First-principles data

Formula & Space group & Case & Functional & Remark & Calculated band gap [eV] & measured \\
\hline
Cd4As2Br3 & Pa-3 & - & r2SCAN & - & 1.46 & - \\
InBa3S4Cl & I4/mcm & r2SCAN+rVV10 optimized structure & G0W0 from PBE & - & 4.28 & - \\
spinel iron chromium sulfide & - & - & PBE0 & - & 2.48 & - \\
alpha-bismuth niobate & - & - & HSEsol & - & 4.27 & optical gap = 3.08 eV (at an unstated temperature, by diffuse reflectance, on a polycrystal) \\
SbSBr (antimony sulfobromide) & Pnma & r2SCAN+rVV10 optimized structure & HSE06 & - & 2.39 & band gap = 2.2 eV \\
SrSn2Se4 (strontium tin selenide) & Fdd2 & - & LAK & it relaxed far from the starting structure & 1.80 & - \\
Sr4V2O21Se6 & Fdd2 & at the r2SCAN geometry & B3LYP & - & 4.45 & band gap = 2.66 eV (powder, UV-vis diffuse reflectance) \\
chalcopyrite silver gallium sulfide & I-42d & at the r2SCAN geometry & HISS & - & 2.79 & band gap = 2.73 eV (chalcopyrite, 300 K) \\
wurtz-kesterite SnZnLi2Se4 & - & - & vdW-DF3-opt2 & - & 1.44 & band gap = 1.87 eV (monoclinic) \\
B3 beryllium telluride & - & - & PBE0 & - & 3.32 & band gap = 2.8 eV (indirect) \\
CaZn2P2 (calcium zinc phosphide) & P-3m1 & at the r2SCAN geometry & DD-RSH-CAM with spin-orbit coupling & - & 1.60 & - \\
KB3O5 (potassium triborate) & P21/c & - & HSEsol & - & 6.97 & - \\